[r2SCAN] Ni₅InP (space group P4/mmm, no. 123): calculated energy gap = 0.00 eV
[r2SCAN] Sc8Si (space group I4/mmm), on the lattice of Hf8Si: ⟨d_NN⟩ = 3.000 angstrom, mean distance d_avg of the 12 nearest atoms from the Sc site = 3.103 angstrom
[r2SCAN] InGaAl₅P₇ (space group R3m, no. 160): B_0 = 86 GPa
[PBEsol] neptunium disilicide (NpSi₂) (space group C2/c, no. 15), +3% biaxial strain in the (001) plane: near-Fermi-level density of states (DOS, window half-width ≈ 0.4 eV) = 1.923 states/eV per atom, average in-plane stress (σ_xx + σ_yy)/2 (tensile > 0) = 5.265 GPa
[HSE06] CoAgAl6 (space group R-3): heat of formation = 0.16 eV atom⁻¹
[optB88-vdW] Sc₃Sb₂Te (space group C2/m, no. 12), C2/m order (remark: doubtful: it includes the strain energy of another functional's geometry): heat of formation = -1.10 eV atom⁻¹
[GFN1-xTB (tight binding)] TaW₇ (space group P4/mmm, no. 123), +2% biaxial strain in the (100) plane: volume per atom = 17.0 Å³ per atom
[PBEsol] RuMn₂Al₃ (space group P4/mmm, no. 123): near-Fermi-level density of states (DOS, window half-width ≈ 0.2 eV) = 0.742 states/eV per atom, spin polarisation near the Fermi level = -62.91 %, largest local magnetic moment (spin contribution) = 2.060 Bohr magnetons, magnetocrystalline anisotropy energy (positive for an easy axis) = 0.060 meV per atom, MAE density (easy axis if positive) = 0.745 MJ/m³, element-resolved orbital moment for the most magnetic element = 0.044 Bohr magnetons
[r2SCAN] Ba₂CaS₃ (space group P3̄m1, no. 164), on the lattice of Ba2SrS3: G_VRH = 25.55 GPa, Young's modulus (Voigt–Reuss–Hill average) = 62.78 GPa, stiffness matrix element C11 = 68.56 GPa, stiffness matrix element C12 = 21.97 GPa, stiffness matrix element C13 = 23.61 GPa
[r2SCAN] Nb₃TaVN₅ (space group Cm, no. 8), +1% biaxial strain in the (001) plane: E(ε) − E(0) = 4.257 meV per atom, average in-plane stress (σ_xx + σ_yy)/2 (tensile > 0) = 6.742 GPa
[vdW-DF2] Sc3Mn2PtGe3 (space group Amm2), spins alternating (010) planes: calculated energy gap = 0.00 eV
[r2SCAN+rVV10] C₁₆H₁₁BrO (space group P2₁/c, no. 14), at 0.5 GPa: volume per atom = 9.8 Å³ per atom [experiment: C16H11BrO (P21/c) at ambient pressure: volume 10.64 Å³/atom (153 K, diffraction)]
[PBEsol] HfNi₂Al₅ (space group I4/mmm, no. 139): calculated energy gap = 0.00 eV
[r2SCAN+D3(BJ)] C₁₆H₁₄IN₃S₂ (space group P1, no. 1): largest H–ligand distance in the first coordination shell = 1.091 angstrom
[PET-OMAD-S (machine-learned potential)] Mg₆TiO₈ (space group Fm3̄m, no. 225), -1% uniaxial strain along [001]: E(ε) − E(0) = 0.660 meV per atom, σ_uniaxial (tensile > 0) = -2.134 GPa
[HSE06] chalcopyrite cadmium germanium arsenide (space group I4̄2d, no. 122) (remark: doubtful: it includes the strain energy of another functional's geometry): heat of formation = -0.16 eV atom⁻¹ [experiment: formation enthalpy -0.168 eV/atom]
[BEEF-vdW] CrCu₃ (space group Pm3̄m, no. 221) (remark: not the ground state): heat of formation = 0.21 eV atom⁻¹
[PBEsol] Ti2MoIr2CoAl2 (space group P-4m2): B_0 = 218 GPa
[rev-vdW-DF2] Hf₂VS₂Se₄ (space group Cm, no. 8): total magnetic moment per atom = 0.13 μ_B/atom
[PBEsol] SnC₂N₄ (space group Pn3̄m, no. 224): wavenumber of the lowest-lying optical phonon at the Brillouin zone centre (negative if imaginary) = -144.4 cm⁻¹, average ε_∞ = 2.292, polarization-averaged long-wavelength refractive index = 1.514, double refraction (n_e − n_o) = 0.000
[r2SCAN] Cd₂Sn₂Se₃Te (space group P4mm, no. 99): heat of formation = -0.46 eV atom⁻¹
[r2SCAN] Ca₂TaZrO₆ (space group R3, no. 146): volume per atom = 12.9 Å³ per atom
[RPA@r2SCAN] MgAg₅Zn₂ (space group I4/mmm, no. 139): heat of formation = -0.08 eV atom⁻¹
[PBEsol] R-niobium pentoxide, +1.2% uniaxial strain along [001]: harmonic mean of the directional hole effective masses = 1.958 m_e, E(ε) − E(0) = 1.152 meV per atom, σ_uniaxial (tensile > 0) = 2.308 GPa